Calculated properties

orthorhombic TeSeO₄ (space group C222₁) / r2SCAN+D3(BJ)-ATM (remark: doubtful: it includes the strain energy of another functional's geometry) / ΔHf: -0.9 eV atom⁻¹
LaYCu2O4 (space group P-3m1) / SevenNet-l3i5+D3(BJ) (machine-learned potential) / elastic stiffness c44: 8.46 GPa / ν (Hill average): 0.398
monoclinic Se (selenium) (space group C2/m), under 3 GPa / r2SCAN+D3(BJ) / atomic volume: 25 Å3/atom; vs measured: Se (P21/c) at ambient pressure: volume 29.81 Å³/atom (299 K, diffraction)
orthorhombic Al₃PAs₂ (space group Imm2), under 8 GPa / DFT-PBEsol / lowest zone-centre optic mode frequency (negative when imaginary): 77.61 cm-1 / mean κ_lat (T = 300 K): 34.58 W m⁻¹ K⁻¹ / average lattice thermal conductivity of the isotopically pure crystal at 300 K: 34.58 W m⁻¹ K⁻¹
monoclinic GaAlTe₃ (space group P2₁/m) / r2SCAN+D3(BJ) (remark: without LO-TO splitting) / highest Γ-point phonon frequency: 302 cm-1
RbHI2 (space group C2/c) / r2SCAN+rVV10 / average electron effective mass: 0.38 m₀
trigonal Cd₃MgS₃Se (space group P3m1), biaxial ε∥ = -2.4%, (0001) plane / DFT (r2SCAN) / total (electronic + ionic) dielectric constant: 8
tetragonal Sn₂HgMgP₄ (space group I-4), [001] axis strained uniaxially by +0.8% / hybrid DFT (HSE06) / lattice parameter a: 5.886 angstrom / c lattice constant: 11.62 angstrom / ρ_calc: 4.834 g/cm^3 / mean nearest-neighbour distance: 2.528 angstrom / distance from mercury to the closest atom in its first coordination shell: 2.574 angstrom / longest center-to-vertex distance in the Hg coordination polyhedron: 2.574 angstrom